Co<sub>8</sub>Al (I4/mmm, No. 139) (spins alternating (001) planes) was studied in DFT-PBEsol, where its length of lattice vector a equals 7.304 Å, its c-axis length equals 3.442 Å, its crystallographic density D<sub>x</sub> equals 9.013 g/cm^3 and its average distance from each atom to its closest neighbor equals 2.378 Å. Within HSE06+D3, C<sub>14</sub>H<sub>10</sub> (P2<sub>1</sub>, No. 4) (at 3 GPa) is found to have a length of lattice vector a of 7.888 Å, a b-axis lattice constant of 5.638 Å, a c-axis length of 8.933 Å, a crystallographic density D<sub>x</sub> of 1.497 g/cm^3, an average distance from each atom to its closest neighbor of 1.133 Å and a minimum distance from H to its nearest neighbors of 1.077 Å. Experiment gives C14H10 (P21) a = 8.474, b = 6.172, c = 9.48 Å (299 K, X-ray diffraction, on the paper's own axes). Within DFT-r2SCAN, Ag<sub>3</sub>BiSe<sub>4</sub> (I-42m, No. 121) (+2.4% biaxial strain in the (001) plane) is found to have a length of lattice vector a of 6.250 Å, a c-axis length of 11.65 Å, a crystallographic density D<sub>x</sub> of 6.190 g/cm^3, an average distance from each atom to its closest neighbor of 2.632 Å, a minimum distance from Se to its nearest neighbors of 2.616 Å and a distance from Se to its farthest first-shell neighbor of 2.720 Å. ordered MgAs<sub>0.5</sub>P<sub>3.5</sub> (P1, No. 1) (-2% uniaxial strain along [001]) was studied in DFT-HSE06, where its length of lattice vector a equals 5.157 Å, its b-axis lattice constant equals 5.219 Å, its c-axis length equals 7.436 Å, its crystallographic density D<sub>x</sub> equals 2.856 g/cm^3, its average distance from each atom to its closest neighbor equals 2.268 Å and its minimum distance from Mg to its nearest neighbors equals 2.586 Å. Ti<sub>3</sub>S<sub>4</sub>SeTe (P3m1, No. 156) (at 4 GPa) was studied in r2SCAN+D3(BJ), where its length of lattice vector a equals 3.413 Å, its c-axis length equals 17.00 Å, its crystallographic density D<sub>x</sub> equals 4.632 g/cm^3, its average distance from each atom to its closest neighbor equals 2.460 Å, its minimum distance from S to its nearest neighbors equals 2.406 Å and its distance from S to its farthest first-shell neighbor equals 2.417 Å. orthorhombic KAlO<sub>2</sub> (+0.8% biaxial strain in the (001) plane) was studied in DFT-r2SCAN, where its length of lattice vector a equals 5.462 Å, its b-axis lattice constant equals 10.97 Å, its c-axis length equals 15.36 Å, its crystallographic density D<sub>x</sub> equals 2.831 g/cm^3, its average distance from each atom to its closest neighbor equals 2.006 Å and its minimum distance from O to its nearest neighbors equals 1.756 Å. Experimentally, KAlO2 (Pbca) has a = 5.448, b = 10.916, c = 15.445 Å (diffraction, on the paper's own axes). LuCoGa5 (P4/mmm) was studied in DFT-r2SCAN, where its length of lattice vector a equals 4.147 Å, its c-axis length equals 6.672 Å, its crystallographic density D<sub>x</sub> equals 8.431 g/cm^3, its average distance from each atom to its closest neighbor equals 2.574 Å, its minimum distance from Ga to its nearest neighbors equals 2.434 Å and its distance from Ga to its farthest first-shell neighbor equals 2.932 Å. When it is measured, a = 4.146, c = 6.708 Å (HoCoGa5 type). HfFeNi<sub>6</sub> (P4/mmm, No. 123) was studied in DFT-PBEsol, where its length of lattice vector a equals 5.099 Å, its c-axis length equals 3.553 Å, its crystallographic density D<sub>x</sub> equals 10.54 g/cm^3, its average distance from each atom to its closest neighbor equals 2.479 Å, its minimum distance from Hf to its nearest neighbors equals 2.549 Å and its distance from Hf to its farthest first-shell neighbor equals 2.588 Å.